Relaxed structures from a DFT study of Br on F's site in CaF2 (Fm-3m)

They can include metastable forms and reference structures, such as a clean host or a free molecule. Learned potentials proposed many of the starting structures, and made any amorphous part.

A periodic cell (BrCa39F77, charge +2), relaxed in r2SCAN with forces of up to 0.19 eV/Å left:
117
Lattice="-8.1575 5.4383 8.1575 -8.1575 -8.1575 5.4383 8.1575 5.4383 8.1575" pbc="T T T"
F -1.39 -1.252 1.293
Ca -2.758 -0.059 2.786
F -3.965 -3.914 3.911
F -1.39 1.434 3.974
F -4.086 -1.341 4.089
F -1.339 -1.333 4.064
F -4.083 1.353 4.081
F 1.351 1.352 4.143
Ca -5.315 -5.1 5.097
Ca -2.657 -2.679 5.44
Ca -5.445 -0.002 5.438
Ca -0.007 0.009 5.47
Ca -2.759 2.722 5.457
Ca 2.737 2.718 5.459
F -4.049 -4.124 6.714
F -6.755 4.006 6.721
F -8.54 -6.786 6.778
Br -6.573 -6.8 6.794
F -6.799 -4.001 6.772
F -4.058 -1.375 6.785
F -6.795 -1.344 6.785
F -1.344 -1.348 6.813
F -6.787 1.357 6.792
F -4.079 1.356 6.803
F -1.368 1.369 6.753
F 1.367 1.365 6.802
F -4.088 4.101 6.82
F -1.354 4.077 6.804
F 1.372 4.093 6.794
F 4.076 4.09 6.788
Ca -5.42 -2.679 8.14
Ca 0.012 2.721 8.135
Ca -2.69 5.39 8.102
Ca -8.136 0.003 8.152
Ca -2.716 0.003 8.151
Ca -5.42 2.687 8.163
Ca -8.217 -5.157 8.428
F -4.087 -4.094 9.482
F -4.077 -1.35 9.501
F -1.366 -1.364 9.543
F -9.494 -1.316 9.51
F -6.784 -1.35 9.511
F -9.507 1.419 9.497
F -6.792 1.351 9.521
F -4.059 1.382 9.517
F -1.346 1.352 9.49
F 1.361 1.368 9.493
F -6.803 4.008 9.525
F -1.354 4.075 9.495
F 1.351 4.116 9.476
F 4.085 4.106 9.497
F -9.574 -3.954 9.633
F -6.755 -3.999 9.58
F -4.052 4.13 9.594
Ca -2.759 -2.714 10.844
Ca -10.821 0.027 10.826
Ca -0.007 -0.006 10.83
Ca 2.705 2.803 10.775
Ca -8.133 -2.64 10.937
Ca -5.443 0.009 10.865
Ca -8.163 2.696 10.878
Ca -2.659 2.684 10.863
Ca -0.009 5.436 10.852
Ca -5.321 5.114 11.204
F 1.337 1.452 12.131
F -9.516 -1.347 12.246
F -4.082 -1.346 12.22
F -6.793 1.349 12.248
F -4.083 1.347 12.221
F -1.336 1.336 12.234
F -9.494 1.363 12.243
F -1.341 4.079 12.219
F 1.361 4.095 12.21
F -4.05 6.722 12.181
F -1.361 6.79 12.213
F 1.369 6.775 12.205
F -1.391 -1.431 12.325
F -12.21 -1.278 12.287
F -6.787 -1.331 12.259
F -6.821 3.992 12.327
F -3.973 3.921 12.39
Ca -2.753 0.062 13.519
Ca 0.024 8.084 13.522
Ca -5.417 -2.696 13.577
Ca -8.165 0.008 13.611
Ca -0.007 2.748 13.582
Ca -2.666 5.416 13.636
Ca -5.452 2.64 13.687
F -1.419 9.394 14.823
F -4.067 6.789 14.908
F -12.762 -1.356 14.954
F -9.696 -1.357 14.951
F -6.78 -1.355 14.95
F -3.855 -1.356 14.95
F -6.805 1.329 14.987
F -4.07 1.338 14.963
F -1.386 1.262 15.01
F -9.509 1.368 14.963
F -1.35 4.026 14.962
F -6.8 4.073 14.965
F -4.083 4.077 14.999
F -1.34 6.759 14.953
Ca -0.062 10.596 16.031
Ca -5.419 -0.015 16.325
Ca -8.144 2.721 16.325
Ca -2.747 2.749 16.333
Ca -5.442 5.44 16.308
Ca -2.748 8.134 16.286
Ca -10.848 0.054 16.359
F -4.084 6.805 17.621
F -9.513 1.366 17.659
F -6.786 1.351 17.663
F -4.082 1.358 17.677
F -6.79 4.079 17.656
F -4.063 4.094 17.711
Ca -5.422 2.728 19.002
F -6.808 4.093 20.314

A periodic cell (BrCa39F77, charge +4), relaxed in r2SCAN:
117
Lattice="-8.1575 5.4383 8.1575 -8.1575 -8.1575 5.4383 8.1575 5.4383 8.1575" pbc="T T T"
F -1.437 -1.336 1.383
Ca -2.793 -0.076 2.819
F 1.347 1.353 3.266
F -3.938 -3.887 3.92
F -1.277 1.46 3.997
F -4.106 -1.355 4.108
F -1.348 -1.334 4.098
F -4.063 1.34 4.094
F -6.798 -6.795 4.878
Ca -5.219 -4.969 5.2
Ca -5.461 -0.024 5.444
Ca -2.647 -2.677 5.473
Ca -0.089 -0.072 5.542
Ca -2.758 2.695 5.467
Ca 2.815 2.813 5.5
F 1.353 1.381 6.512
F -8.72 -6.8 6.796
Br -6.804 -6.8 6.792
F -4.012 -4.119 6.803
F -6.796 -4.05 6.769
F -6.811 -1.372 6.793
F -4.078 -1.391 6.796
F -4.097 1.341 6.799
F -1.387 1.343 6.766
F -6.801 1.372 6.796
F -6.79 4.094 6.751
F -4.077 4.075 6.811
F -1.334 4.063 6.768
F 1.394 4.115 6.791
F 4.088 4.113 6.829
F -1.368 -1.374 6.862
Ca -5.426 2.662 8.145
Ca 0.011 2.735 8.081
Ca -2.646 5.364 8.065
Ca -5.424 -2.66 8.174
Ca -8.152 -0.001 8.16
Ca -2.758 0.001 8.159
Ca -8.383 -4.97 8.373
F 1.321 1.359 9.396
F -4.078 -4.071 9.511
F -6.797 -1.372 9.522
F -9.513 -1.305 9.509
F -4.093 -1.341 9.523
F -9.522 1.407 9.524
F -6.809 1.372 9.53
F -4.079 1.393 9.521
F -1.368 1.371 9.461
F -6.8 4.05 9.549
F -4.014 4.124 9.522
F -1.34 4.07 9.468
F 1.346 4.101 9.466
F 4.069 4.095 9.514
F -6.789 -4.096 9.572
F -1.383 -1.345 9.55
F -9.655 -3.878 9.654
Ca -10.831 0.021 10.837
Ca -0.087 0.069 10.78
Ca -2.646 2.677 10.846
Ca 2.686 2.79 10.767
Ca -0.019 5.421 10.842
Ca -2.754 -2.696 10.855
Ca -5.458 0.022 10.879
Ca -8.18 2.669 10.92
Ca -8.133 -2.618 10.953
Ca -5.227 4.974 11.125
F 1.357 1.324 12.114
F -9.543 -1.347 12.247
F -4.056 -1.341 12.222
F -1.343 1.333 12.218
F -4.101 1.355 12.213
F 1.352 4.042 12.204
F -1.348 4.081 12.204
F -4.172 6.708 12.155
F 1.36 6.744 12.208
F -1.392 6.782 12.231
F -1.272 -1.464 12.325
F -12.317 -1.268 12.334
F -6.791 -1.305 12.272
F -9.501 1.357 12.276
F -6.804 1.397 12.274
F -3.941 3.887 12.398
F -6.803 4.113 12.366
Ca -2.789 0.073 13.499
Ca 0.02 8.056 13.527
Ca -5.42 -2.679 13.595
Ca -8.175 0.012 13.636
Ca -0.023 2.771 13.557
Ca -2.678 5.413 13.644
Ca -5.468 2.648 13.714
F -1.498 9.311 14.822
F -1.432 1.329 14.937
F -4.097 6.794 14.92
F -13.053 -1.357 14.96
F -9.768 -1.36 14.963
F -6.798 -1.36 14.959
F -3.832 -1.362 14.956
F -6.811 1.336 15.014
F -4.085 1.337 14.963
F -9.499 1.366 15.007
F -1.366 4.027 14.954
F -4.123 4.101 14.995
F -1.358 6.74 14.972
F -6.834 4.078 15.077
Ca -0.227 10.401 16.105
Ca -5.422 -0.039 16.321
Ca -2.795 2.795 16.313
Ca -5.457 5.435 16.32
Ca -2.798 8.074 16.325
Ca -10.813 0.073 16.413
Ca -8.143 2.704 16.395
F -4.127 6.77 17.648
F -6.767 1.324 17.688
F -4.075 1.325 17.655
F -9.494 1.373 17.707
F -4.094 4.079 17.717
F -6.796 4.064 17.964
Ca -5.347 2.627 18.983

A periodic cell (BrCa39F77, charge -1, atomic moments summing to 0.4 μB), relaxed in r2SCAN:
117
Lattice="-8.1575 5.4383 8.1575 -8.1575 -8.1575 5.4383 8.1575 5.4383 8.1575" pbc="T T T"
Ca -2.745 -0.002 2.652
F -3.983 -3.982 3.973
F -4.073 -1.333 4.083
F -1.332 -1.346 4.073
F 1.362 1.336 4.125
F -4.079 1.371 4.088
F -1.382 1.383 4.133
Ca -5.282 -5.266 5.255
Ca -2.673 -2.676 5.413
Ca -5.427 0.008 5.43
Ca 0.002 0.001 5.435
Ca 2.691 2.685 5.41
Ca -2.756 2.722 5.467
Br -6.826 -6.948 6.609
F -4.037 -4.037 6.744
F 3.966 4.009 6.715
F -6.779 -3.997 6.789
F -6.79 -1.323 6.785
F -4.068 -1.35 6.779
F -1.356 -1.346 6.787
F -6.785 1.382 6.779
F -4.087 1.363 6.811
F -1.369 1.365 6.806
F 1.348 1.351 6.808
F -6.916 4.127 6.832
F -4.123 4.095 6.818
F -1.384 4.079 6.813
F 1.329 4.071 6.783
Ca 7.629 5.267 8.016
Ca -5.438 -2.716 8.137
Ca -8.156 -0.011 8.148
Ca 0.003 2.734 8.14
Ca -2.723 -0.003 8.156
Ca -5.463 2.733 8.169
Ca -2.709 5.448 8.172
Ca -8.274 -5.332 8.265
F -6.823 -4.073 9.525
F -4.105 -4.107 9.464
F -9.51 -1.371 9.508
F -6.803 -1.398 9.505
F -4.094 -1.365 9.482
F -1.378 -1.357 9.477
F -9.515 1.328 9.501
F -6.809 1.268 9.498
F -4.076 1.359 9.513
F -1.358 1.369 9.495
F 1.37 1.383 9.488
F -4.001 4.053 9.547
F -1.337 4.072 9.522
F 1.355 4.091 9.493
F -9.577 -4.031 9.582
F -9.499 3.927 9.604
F 4.016 4.023 9.552
F -6.662 3.834 9.693
Ca -10.839 0 10.833
Ca -5.45 -0.001 10.847
Ca 0.028 0.032 10.812
Ca -8.151 -2.706 10.902
Ca -2.777 -2.733 10.886
Ca -8.125 2.663 10.914
Ca -2.677 2.676 10.887
Ca 2.703 2.752 10.851
Ca 0.018 5.433 10.856
Ca -5.293 5.266 11.024
F -4.14 -1.314 12.148
F -1.307 -1.298 12.091
F -9.491 -1.359 12.232
F -6.797 -1.365 12.231
F -12.145 -1.331 12.228
F -9.493 1.339 12.243
F -4.072 1.34 12.233
F -1.337 1.35 12.241
F 1.381 1.463 12.214
F -1.333 4.079 12.233
F 1.371 4.111 12.229
F -1.349 6.783 12.22
F 1.371 6.789 12.219
F -6.77 1.33 12.257
F -6.758 4.04 12.321
F -3.987 3.989 12.322
F -4.042 6.757 12.262
Ca 0.019 8.118 13.547
Ca -5.358 -2.72 13.572
Ca -2.736 -0.085 13.579
Ca -8.139 -0.02 13.601
Ca -5.421 2.672 13.635
Ca 0.003 2.722 13.597
Ca -2.678 5.431 13.626
F -1.467 9.303 14.738
F -6.797 -1.362 14.947
F -9.505 1.366 14.922
F -6.795 4.065 14.94
F -4.087 6.767 14.937
F -12.112 -1.354 14.979
F -9.472 -1.361 14.952
F -4.173 -1.321 14.995
F -6.798 1.349 14.973
F -4.07 1.348 14.968
F -1.373 1.398 14.974
F -4.076 4.069 14.976
F -1.355 4.062 14.961
F -1.341 6.745 14.958
F -1.469 -1.254 15.071
Ca -10.857 0.003 16.3
Ca -5.446 0.004 16.328
Ca -8.172 2.721 16.303
Ca -2.741 2.723 16.322
Ca -5.444 5.43 16.302
Ca -2.782 8.176 16.297
F -9.516 1.362 17.615
F -6.814 4.067 17.574
F -6.802 1.359 17.686
F -4.097 1.365 17.689
F -4.083 4.076 17.678
F -4.094 6.777 17.651
Ca -5.462 2.735 19.045
F -6.607 4.31 20.117

A periodic cell (BrCa39F77, charge +1, atomic moments summing to 0.8 μB), relaxed in r2SCAN:
117
Lattice="-8.1575 5.4383 8.1575 -8.1575 -8.1575 5.4383 8.1575 5.4383 8.1575" pbc="T T T"
F -1.385 -1.371 1.303
Ca -2.697 -0.004 2.732
F -3.985 -3.956 3.96
F -4.061 -1.325 4.067
F -1.323 -1.329 4.053
F -4.074 1.363 4.08
F -1.389 1.423 4.094
F 1.354 1.357 4.173
Ca -5.301 -5.202 5.196
Ca -2.669 -2.671 5.425
Ca -5.433 0 5.431
Ca 0.001 0.009 5.467
Ca -2.768 2.726 5.489
Ca 2.712 2.708 5.458
F -4.053 -4.069 6.732
F -6.814 4.018 6.744
F -9.3 -6.804 6.796
Br -6.794 -6.804 6.794
F -6.794 -3.985 6.794
F -4.067 -1.362 6.785
F -1.35 -1.351 6.8
F -6.793 -1.331 6.791
F -6.796 1.355 6.788
F -4.088 1.353 6.813
F -1.372 1.367 6.8
F 1.354 1.361 6.831
F -4.114 4.097 6.833
F -1.379 4.087 6.839
F 1.35 4.085 6.807
F 4.052 4.073 6.787
Ca -5.439 -2.694 8.144
Ca -8.14 -0.005 8.159
Ca -2.718 -0.005 8.158
Ca -5.439 2.684 8.17
Ca -0.003 2.719 8.16
Ca -2.741 5.424 8.158
Ca -8.297 -5.205 8.399
F -4.117 -4.11 9.479
F -6.793 -1.365 9.526
F -4.086 -1.364 9.502
F -1.372 -1.378 9.512
F -9.505 -1.334 9.519
F -6.79 1.32 9.526
F -1.349 1.339 9.517
F -9.511 1.375 9.501
F -4.064 1.353 9.527
F 1.359 1.362 9.517
F -6.795 3.971 9.519
F -1.363 4.068 9.524
F 1.355 4.096 9.499
F 4.092 4.099 9.498
F -9.608 -3.967 9.644
F -6.813 -4.025 9.573
F -4.049 4.058 9.584
Ca -2.77 -2.735 10.824
Ca -10.838 0.012 10.839
Ca 0.001 -0.021 10.847
Ca 2.719 2.782 10.813
Ca -8.156 -2.662 10.941
Ca -5.431 -0.009 10.884
Ca -8.15 2.69 10.876
Ca -2.666 2.661 10.889
Ca -0.01 5.426 10.864
Ca -5.297 5.188 11.118
F -4.07 -1.373 12.233
F -1.386 -1.433 12.223
F -12.212 -1.305 12.234
F -6.783 1.342 12.249
F -4.056 1.317 12.249
F -9.495 1.363 12.238
F 1.372 1.413 12.178
F -1.339 4.061 12.239
F 1.369 4.085 12.224
F -4.057 6.731 12.241
F -1.374 6.772 12.215
F 1.363 6.772 12.215
F -9.526 -1.348 12.258
F -6.791 -1.346 12.26
F -1.322 1.318 12.26
F -6.784 4.017 12.295
F -3.985 3.942 12.354
Ca -0.002 8.089 13.529
Ca -5.429 -2.709 13.59
Ca -8.165 0.001 13.612
Ca -2.695 -0.005 13.584
Ca 0.006 2.734 13.598
Ca -2.68 5.413 13.634
Ca -5.437 2.645 13.661
F -1.455 9.394 14.827
F -9.523 1.358 14.947
F -4.083 6.777 14.934
F -12.448 -1.365 14.957
F -9.608 -1.366 14.957
F -6.799 -1.366 14.956
F -3.987 -1.363 14.956
F -6.801 1.33 14.976
F -4.061 1.332 14.973
F -1.383 1.359 15.015
F -6.8 4.063 14.954
F -4.089 4.071 14.985
F -1.352 4.053 14.97
F -1.35 6.761 14.956
Ca -0.143 10.63 16.076
Ca -10.899 0.004 16.315
Ca -5.43 -0.02 16.321
Ca -8.161 2.706 16.313
Ca -2.757 2.753 16.336
Ca -5.454 5.431 16.313
Ca -2.76 8.114 16.294
F -9.538 1.341 17.639
F -6.804 4.067 17.64
F -4.091 6.795 17.644
F -6.808 1.34 17.664
F -4.1 1.354 17.685
F -4.082 4.089 17.693
Ca -5.445 2.718 19.012
F -6.796 4.078 20.293

A periodic cell (BrCa39F77, charge +3, atomic moments summing to 0.9 μB), relaxed in r2SCAN:
117
Lattice="-8.1575 5.4383 8.1575 -8.1575 -8.1575 5.4383 8.1575 5.4383 8.1575" pbc="T T T"
F -1.416 -1.291 1.328
Ca -2.788 -0.06 2.795
F 1.359 1.367 3.796
F -3.966 -3.901 3.922
F -1.361 1.454 3.977
F -4.101 -1.347 4.094
F -1.346 -1.325 4.065
F -4.083 1.353 4.086
Ca -5.286 -5.038 5.158
Ca -5.456 -0.009 5.439
Ca 2.769 2.763 5.44
Ca -2.648 -2.67 5.454
Ca -0.042 -0.021 5.467
Ca -2.77 2.716 5.459
F 1.363 1.371 6.632
F -1.371 1.361 6.75
F -6.776 4.027 6.738
F -8.661 -6.788 6.786
Br -6.737 -6.789 6.79
F -4.03 -4.123 6.75
F -6.796 -4.012 6.771
F -6.807 -1.355 6.786
F -4.067 -1.379 6.789
F -1.342 -1.343 6.825
F -6.795 1.362 6.793
F -4.087 1.353 6.801
F -4.088 4.094 6.825
F -1.343 4.067 6.785
F 1.38 4.099 6.78
F 4.067 4.096 6.789
Ca -2.728 0.006 8.15
Ca 0.018 2.723 8.102
Ca -2.657 5.376 8.081
Ca -5.423 -2.658 8.151
Ca -8.146 0.005 8.155
Ca -5.423 2.672 8.155
Ca -8.308 -5.05 8.402
F 1.339 1.363 9.439
F -4.088 -4.077 9.481
F -6.792 -1.352 9.513
F -9.509 -1.303 9.509
F -4.083 -1.338 9.502
F -9.519 1.414 9.507
F -6.8 1.364 9.521
F -4.064 1.392 9.515
F -1.348 1.357 9.483
F -6.796 4.03 9.533
F -1.344 4.065 9.479
F 1.345 4.108 9.465
F 4.075 4.1 9.493
F -6.779 -4.013 9.57
F -9.623 -3.908 9.643
F -1.371 -1.347 9.553
F -4.026 4.141 9.561
Ca -2.769 -2.703 10.844
Ca -10.833 0.029 10.833
Ca -0.045 0.033 10.836
Ca 2.691 2.799 10.767
Ca -0.013 5.433 10.843
Ca -8.138 -2.623 10.941
Ca -5.45 0.018 10.866
Ca -8.171 2.683 10.891
Ca -2.654 2.681 10.858
Ca -5.288 5.053 11.152
F 1.342 1.412 12.122
F -4.083 6.716 12.147
F -9.522 -1.34 12.245
F -4.075 -1.34 12.219
F -1.341 1.337 12.235
F -4.096 1.354 12.218
F -1.346 4.081 12.209
F 1.352 4.078 12.203
F -1.369 6.79 12.219
F 1.365 6.769 12.204
F -1.356 -1.444 12.325
F -12.238 -1.267 12.328
F -6.789 -1.319 12.261
F -9.501 1.365 12.256
F -6.798 1.371 12.255
F -6.815 4.035 12.344
F -3.969 3.912 12.388
Ca -2.777 0.074 13.513
Ca 0.021 8.074 13.522
Ca -5.425 -2.689 13.581
Ca -8.165 0.02 13.622
Ca -0.016 2.766 13.569
Ca -2.672 5.419 13.633
Ca -5.464 2.648 13.701
F -1.465 9.358 14.817
F -4.093 6.792 14.897
F -9.733 -1.352 14.952
F -6.793 -1.351 14.954
F -3.855 -1.352 14.95
F -12.974 -1.347 14.957
F -6.809 1.341 15.009
F -4.079 1.347 14.971
F -1.41 1.306 14.98
F -9.499 1.378 14.985
F -1.36 4.031 14.958
F -6.825 4.081 15.032
F -4.106 4.096 14.998
F -1.349 6.751 14.957
Ca -0.15 10.497 16.064
Ca -5.425 -0.018 16.326
Ca -2.78 2.782 16.332
Ca -5.456 5.444 16.312
Ca -2.779 8.104 16.291
Ca -10.818 0.075 16.385
Ca -8.149 2.718 16.366
F -4.11 6.792 17.63
F -9.506 1.38 17.684
F -6.776 1.351 17.68
F -4.094 1.357 17.678
F -4.093 4.095 17.725
F -6.799 4.082 17.83
Ca -5.395 2.691 19.023
F -6.795 4.082 20.665

A periodic cell (BrCa39F77, charge +2), relaxed in r2SCAN with forces of up to 0.30 eV/Å left:
117
Lattice="-8.1575 5.4383 8.1575 -8.1575 -8.1575 5.4383 8.1575 5.4383 8.1575" pbc="T T T"
F -1.371 -1.333 1.257
Ca -2.75 -0.04 2.754
F -4.04 -3.981 3.976
F -1.355 -1.324 4.045
F -1.373 1.46 4.047
F -4.083 -1.357 4.078
F -4.078 1.34 4.085
F 1.378 1.404 4.13
Ca -5.415 -5.197 5.19
Ca -2.686 -2.7 5.433
Ca -5.447 -0.031 5.438
Ca -0.018 0.018 5.465
Ca -2.785 2.705 5.481
Ca 2.737 2.726 5.466
F -4.045 -4.214 6.734
F -6.76 3.939 6.677
F -9.339 -6.813 6.785
Br -7.385 -6.794 6.808
F -6.774 -4.037 6.84
F -6.804 -1.37 6.803
F -4.067 -1.409 6.79
F -1.358 -1.352 6.793
F -6.797 1.325 6.788
F -4.092 1.327 6.812
F -1.376 1.362 6.785
F 1.359 1.365 6.803
F -4.094 4.076 6.82
F -1.337 4.055 6.819
F 1.36 4.094 6.822
F 4.056 4.089 6.801
Ca -2.666 5.354 8.092
Ca -5.42 -2.684 8.154
Ca -8.154 -0.005 8.158
Ca -2.716 -0.005 8.157
Ca -5.422 2.676 8.161
Ca 0.012 2.703 8.159
Ca -8.27 -5.05 8.547
F -4.092 -4.087 9.494
F -1.376 -1.372 9.524
F -9.512 -1.306 9.529
F -6.793 -1.335 9.528
F -4.092 -1.334 9.508
F -1.359 1.341 9.523
F 1.35 1.346 9.515
F -9.53 1.391 9.506
F -6.802 1.36 9.516
F -4.066 1.404 9.526
F -6.772 4.03 9.477
F -1.35 4.057 9.513
F 1.355 4.095 9.502
F 4.086 4.085 9.507
F -6.758 -3.95 9.644
F -4.044 4.212 9.589
F -9.648 -3.886 9.71
Ca -2.782 -2.713 10.832
Ca -0.019 -0.028 10.85
Ca 2.698 2.772 10.812
Ca -10.853 0.022 10.863
Ca -5.445 0.025 10.88
Ca -8.174 2.699 10.861
Ca -2.683 2.693 10.885
Ca -0.017 5.407 10.86
Ca -8.137 -2.604 10.98
Ca -5.416 5.189 11.13
F -4.048 6.739 12.103
F -4.077 -1.35 12.228
F -4.081 1.348 12.242
F -9.517 1.372 12.24
F -6.811 1.364 12.241
F 1.308 1.41 12.172
F -1.36 4.058 12.24
F 1.346 4.066 12.231
F 1.373 6.744 12.198
F -1.366 6.768 12.206
F -1.372 -1.468 12.262
F -9.519 -1.338 12.267
F -6.78 -1.313 12.279
F -1.354 1.314 12.267
F -6.851 4.019 12.305
F -4.042 3.973 12.341
F -12.206 -1.308 12.382
Ca 0.017 8.034 13.496
Ca -5.433 -2.705 13.597
Ca -8.175 0.024 13.615
Ca -2.75 0.032 13.56
Ca -0.016 2.729 13.613
Ca -2.697 5.408 13.614
Ca -5.458 2.657 13.661
F -1.491 9.317 14.76
F -1.356 6.734 14.949
F -4.087 6.778 14.892
F -9.747 -1.364 14.957
F -6.841 -1.363 14.955
F -3.975 -1.364 14.956
F -13.57 -1.349 14.972
F -6.802 1.333 14.974
F -4.071 1.345 14.967
F -9.511 1.372 14.961
F -1.375 4.034 14.968
F -6.808 4.079 14.959
F -4.104 4.082 14.995
F -1.374 1.319 15.06
Ca -0.117 10.479 15.924
Ca -5.434 -0.025 16.319
Ca -8.148 2.725 16.315
Ca -2.78 2.772 16.342
Ca -5.463 5.434 16.316
Ca -2.778 8.096 16.292
Ca -10.827 0.073 16.38
F -6.804 1.335 17.65
F -4.104 6.787 17.641
F -4.105 1.342 17.674
F -9.503 1.37 17.651
F -6.799 4.061 17.673
F -4.089 4.091 17.743
Ca -5.423 2.701 19.01
F -6.78 4.024 20.347

A periodic cell (BrCa20F39, charge +2), relaxed in r2SCAN with forces of up to 0.14 eV/Å left:
60
Lattice="-2.7192 5.4383 8.1575 8.1575 5.4383 2.7192 -8.1575 5.4383 -2.7192" pbc="T T T"
F -4.133 4.01 -1.315
F -4.149 6.527 -1.064
Ca -2.676 2.677 -0.031
Ca -0.096 5.498 -0.023
Ca -0.254 10.636 -0.018
Ca -2.792 8.127 0.071
Ca -5.441 5.126 0.288
F -6.847 6.757 1.058
F 1.342 4.024 1.238
F -1.379 4.101 1.334
F 1.324 6.763 1.328
F -4.136 9.507 1.316
F -3.989 3.976 1.437
F -4.147 6.717 1.43
F -1.413 6.788 1.415
F -1.484 9.436 1.378
F 1.228 9.484 1.441
Ca -0.083 2.836 2.705
Ca 2.717 5.442 2.68
Ca -5.477 8.18 2.663
Ca -2.751 10.884 2.692
Ca -2.72 5.447 2.776
Ca -0.051 8.093 2.764
F 1.33 4.065 4.031
F 1.395 6.74 4.04
F 4.14 6.769 4.021
F 6.986 6.764 4.049
F -4.128 9.536 4.025
F -1.402 9.563 4.009
F -1.44 12.336 4
F -1.355 4.125 4.095
F -4.098 6.861 4.053
F 1.273 9.389 4.142
F -9.574 9.603 4.081
F -6.818 9.619 4.073
F -4.121 12.205 4.081
F -1.373 6.826 4.269
Ca -0.068 11.045 5.255
Ca 0.049 5.426 5.397
Ca 2.792 8.115 5.417
Ca -2.809 8.246 5.36
Ca -5.419 10.829 5.403
Ca -2.779 13.611 5.424
Br -8.447 11.901 5.961
F -1.461 9.686 6.6
F 1.526 9.864 6.564
F 1.301 7.092 6.684
F 1.268 12.383 6.68
F -4.053 6.772 6.761
F -4.126 9.513 6.764
F 4.098 9.529 6.816
F -4.222 12.232 6.805
F -1.434 12.296 6.764
F -1.557 6.832 7.212
Ca 0.116 8.873 7.801
Ca 2.779 10.979 8.102
Ca -0.057 13.613 8.147
F 1.352 12.208 9.442
F 3.963 9.447 9.492
F 1.381 9.494 9.454

A periodic cell (BrCa20F39, charge -1, atomic moments summing to 0.4 μB), relaxed in r2SCAN with forces of up to 0.23 eV/Å left:
60
Lattice="-2.7192 5.4383 8.1575 8.1575 5.4383 2.7192 -8.1575 5.4383 -2.7192" pbc="T T T"
Br -6.694 6.898 -1.465
F -4.068 4.077 -1.313
Ca -2.702 2.709 0.004
Ca 0.028 5.456 0.021
Ca -2.8 8.081 -0.012
Ca -0.205 10.674 0.039
Ca -5.447 5.241 0.181
F 1.398 4.248 1.324
F -1.382 6.761 1.338
F -1.509 9.369 1.327
F 1.378 9.381 1.34
F -4.131 9.48 1.342
F -4.008 4.003 1.428
F -1.348 4.077 1.402
F -4.098 6.733 1.374
F 1.359 6.828 1.375
F 4.091 6.819 1.38
F -6.755 6.844 1.511
Ca 2.695 5.439 2.723
Ca -2.701 5.453 2.733
Ca -5.444 8.19 2.742
Ca -0.023 8.198 2.729
Ca -2.663 10.842 2.74
Ca -0.17 2.756 2.896
F -1.364 6.789 4.01
F 1.305 4.083 4.103
F -4.068 6.81 4.076
F 1.357 6.763 4.083
F 4.058 6.756 4.08
F 6.645 6.808 4.06
F -1.437 9.443 4.141
F -4.1 9.51 4.101
F -9.569 9.551 4.108
F -6.818 9.562 4.101
F -4.073 12.215 4.113
F -1.424 4.133 4.168
F 1.413 9.354 4.17
F -1.488 12.311 4.178
Ca -0.016 10.908 5.301
Ca 2.803 8.083 5.447
Ca -0.012 5.479 5.454
Ca -2.72 8.14 5.456
Ca -5.425 10.871 5.46
Ca -2.761 13.606 5.507
F -1.268 6.912 6.608
F 1.5 9.664 6.674
F -6.624 12.273 6.711
F -4.06 6.756 6.806
F 1.421 6.842 6.762
F -4.066 9.49 6.821
F 4.1 9.516 6.822
F -1.331 9.606 6.751
F -4.022 12.207 6.817
F -1.333 12.276 6.813
F 1.384 12.298 6.856
Ca 0.199 8.403 7.91
Ca 2.738 10.937 8.142
Ca 0.002 13.597 8.157
F 3.975 9.453 9.494
F 1.378 9.578 9.47
